According to r2SCANh, InLuO3 in R32 (on the lattice of GaLuO3) has a theoretical band gap of 4.33 eV.
According to PBEsol, hexagonal LaAu$_{2}$ intermetallic in P6/mmm, No. 191 has a density of states within about 0.2 eV of the Fermi level of 0.795 states/eV per atom and a mean Fermi velocity of 4.549 10⁵ m/s.
According to PBEsol, Y2Sc2InN5 in C2/m has a hole mass (harmonic mean over directions) of 0.552 m_e.
At the PBE level, LaAl3C3 in P63/mmc (+2.4% biaxial strain in the (0001) plane) shows a density of states within about 0.4 eV of the Fermi level of 0.145 states/eV per atom.
At the LDA level, cubic perovskite PbSnO3 in Pm-3m shows a theoretical band gap of 0.78 eV. When PbSnO3 (Fd-3m) is measured, the band gap is 2.8 eV (powder, UV-vis diffuse reflectance).
According to LDA, trigonal AgCu$_{2}$Au intermetallic in P3m1, No. 156 has a theoretical band gap of 0.00 eV.
At the GW (G0W0@PBE) level, cubic TiSrO$_{3}$ (uniaxially strained by -3% along [111]) shows a theoretical band gap of 3.25 eV. When unstrained TiSrO3 (Pm-3m) is measured, the band gap is 3.2 eV (bulk).
At the PBE+D3(BJ) level, trigonal tin platinum sulfide (SnPt$_{2}$S$_{6}$) in P$\bar{3}$1m, No. 162 (+2% (0001) biaxial strain) (remark: without LO-TO splitting) shows a highest zone-center phonon of 323 cm⁻¹.